Calculated properties

Q: What does r2SCAN+rVV10 give for PbCdS2 (Cm, no. 8)?
A: The computed widest gap near the Fermi level is 1.262 eV and the computed gap between filled and empty levels is 1.262 eV.

Q: What does r2SCAN+D3(BJ) give for the (111) facet of Hf6In2S (Fm-3m, no. 225) (d_slab = 15.8 Å)?
A: The computed band gap is 0.00 eV.

Task: estimate the hybrid DFT (HSE06) result for the Pd(Mn) defect in MnGa4 (R-3m, no. 166) (1 out of 6) (remark: doubtful: it includes the strain energy of another functional's geometry).
Answer: substitution energy -0.50 eV

Task: estimate the hybrid DFT (HSE06) result for the (001) facet of LaPd4Ge2 (P42/mnm, no. 136) (d_slab = 3.9 Å) (remark: doubtful: it includes the strain energy of another functional's geometry).
Answer: surface energy 1.34 J/m²

Q: What does DFT-LDA give for the Si(Sn) defect in BiGaSnTe (R3m, no. 160) (1 out of 7)?
A: The density of states within about 0.4 eV of the Fermi level is 0.121 states/eV per atom.

Task: estimate the DFT-LDA result for the Sb(Se) defect in MnAgIn2Se4 (I-42m, no. 121) (1 out of 16) (remark: doubtful: it includes the strain energy of another functional's geometry).
Answer: substitution energy 0.68 eV

Task: estimate the PET-MAD-S 1.6 (machine-learned potential) result for the Hf(La) defect in La2Zn3Al6 (P31m, no. 157) (1 out of 6).
Answer: substitution energy 2.09 eV

Task: estimate the DFT (r2SCAN) result for the (100) facet of Y3GeTe2 (Immm, no. 71) (d_slab = 8.4 Å).
Answer: computed band gap 0.00 eV

Q: What does DFT (PBEsol) give for BeZnTe2 (I-42d, no. 122)?
A: The elastic constant C13 is 40.61 GPa, the elastic constant C33 is 82.31 GPa, the elastic constant C44 is 40.16 GPa, the Poisson's ratio (Hill average) is 0.261, the longitudinal speed of sound in a polycrystal is 4.192 km/s and the transverse speed of sound in a polycrystal is 2.386 km/s.

Task: estimate the AM05 result for the Vac(Sb)^× defect (site 2 of 4) in In6AlSb7 (I-4m2, no. 119) (28-atom simulation cell, with respect to the elemental phases) (remark: doubtful: it includes the strain energy of another functional's geometry).
Answer: formation energy 2.05 eV

Q: What does mBEEF give for the Mo(Nb)^× defect (site 2 of 4) in Nb7Mo (P4/mmm, no. 123) (periodic cell with 32 atoms)?
A: The density of states within about 0.4 eV of the Fermi level is 1.215 states/eV per atom.

As measured, bulk LiInS2 (Pna21) has a band gap of 3.56 eV (295 K, optical transmittance).
Task: estimate the HISS result for the (100) surface of LiInS2 (Pna21) (13.8 Å film).
Answer: computed band gap 3.26 eV

Task: estimate the DFT (r2SCAN) result for W substituting for Ti (site 1 of 3) in HfTi3C2As2 (P3m1) (1 in 12).
Answer: lattice constant a 3.279 Å, lattice constant c 11.93 Å, mean distance from the doped site to its 3 nearest neighbours 2.165 Å and change in volume per atom -0.318 %

Q: What does DFT (PBEsol) give for Cs2KNiF6 (Fm-3m, no. 225)?
A: The density of states within about 0.2 eV of the Fermi level is 0.534 states/eV per atom, the spin polarisation near the Fermi level is 100 % and the largest spin moment on one atom is 0.790 μB.

Task: estimate the DFT (r2SCAN) result for the (11-20) surface of MgCuAs (P3m1) (8.2 Å film).
Answer: electron affinity 4.04 eV

Task: estimate the DFT (r2SCAN) result for Ta2PdS6 (C2/m, no. 12).
Answer: density of states within about 0.4 eV of the Fermi level 0.099 states/eV per atom